1. Li$_3$USn$_2$Se$_6$ [C2/m]: DFT (r2SCAN) energy of formation -1.09 eV/atom
2. CoMnO$_3$ [R-3]: r2SCAN+U energy of formation -1.68 eV/atom
3. SrLaCo$_2$Si$_2$ [P4mm]: DFT (r2SCAN) energy of formation -0.51 eV/atom
4. Ba8Pd3Au2 [Cmmm]: DFT (r2SCAN) energy of formation -0.52 eV/atom
5. Rb$_2$Pt$_2$RhS$_4$ [Fmmm]: r2SCAN+rVV10 energy of formation -0.81 eV/atom
6. NiPt [P-6m2]: DFT (r2SCAN) energy of formation -0.03 eV/atom; vs experimental value: NiPt (P4/mmm): formation enthalpy = -19 kJ/mol (298 K, calorimetry)
7. Rb$_3$Li(SeO$_3$)$_2$ [P-3m1]: DFT (r2SCAN) energy of formation -1.55 eV/atom
8. Y2Zr3Zn2 [R3m]: DFT (r2SCAN) energy of formation -0.17 eV/atom
9. Rb$_2$LiPSe$_4$ [Fddd]: r2SCAN+rVV10 energy of formation -0.98 eV/atom
10. Ni5Sn7 [I4mm]: DFT (r2SCAN) energy of formation -0.10 eV/atom
11. Sr$_2$HfCl$_8$ [C2/m]: r2SCAN+rVV10 energy of formation -2.54 eV/atom
12. RhPd$_2$In$_4$ [I4/mmm]: DFT (r2SCAN) energy of formation -0.47 eV/atom
13. Ag$_5$ScF$_8$ [I-4]: DFT (r2SCAN) energy of formation -2.04 eV/atom
14. SrRh$_4$Ge$_6$ [I-42m]: DFT (r2SCAN) energy of formation -0.55 eV/atom
15. C6H6AgClO4 [Cmcm]: r2SCAN+rVV10 energy of formation -0.06 eV/atom
16. V$_2$NiPd$_9$ [P4/mmm]: DFT (r2SCAN) energy of formation -0.19 eV/atom
17. ScPd$_3$Ge$_2$ [C2/m]: DFT (r2SCAN) energy of formation -0.69 eV/atom
18. CaZr4Ru5 [P4/mmm]: DFT (r2SCAN) energy of formation -0.55 eV/atom
19. Mg$_3$Ag$_6$Ga [P2$_1$/m]: DFT (r2SCAN) energy of formation -0.13 eV/atom
20. Ti2PdZn5 [I4/mmm]: DFT (r2SCAN) energy of formation -0.32 eV/atom
21. Y$_2$Ag$_3$AuAl$_4$ [P-4m2]: DFT (r2SCAN) energy of formation -0.44 eV/atom
22. YPd$_9$Ga$_2$ [P4/mmm]: DFT (r2SCAN) energy of formation -0.59 eV/atom
23. CsNaPtBr$_6$ [P312]: r2SCAN+rVV10 energy of formation -1.02 eV/atom
24. NiPd$_3$Te$_2$ [Ibam]: DFT (r2SCAN) energy of formation -0.22 eV/atom
25. Mn$_7$InN$_2$ [P4/mmm]: DFT (r2SCAN) energy of formation -0.32 eV/atom
26. La$_3$Ir$_3$Ga [Cmcm]: DFT (r2SCAN) energy of formation -0.80 eV/atom
27. BaRuZnGa2 [P4/mmm]: DFT (r2SCAN) energy of formation -0.47 eV/atom
28. CuAu$_2$F$_8$ [P2$_1$/c]: DFT (r2SCAN) energy of formation -1.37 eV/atom
29. Rb$_3$TaPoSe$_3$ [R3m]: r2SCAN+rVV10 energy of formation -1.16 eV/atom
30. Ca$_2$Rh$_2$In [P4/mbm]: DFT (r2SCAN) energy of formation -0.55 eV/atom
31. Ca$_4$AgZn$_3$ [Pmm2]: DFT (r2SCAN) energy of formation -0.26 eV/atom
32. Tl$_4$Ho$_3$PuS$_8$ [R-3m]: r2SCAN+rVV10 energy of formation -1.68 eV/atom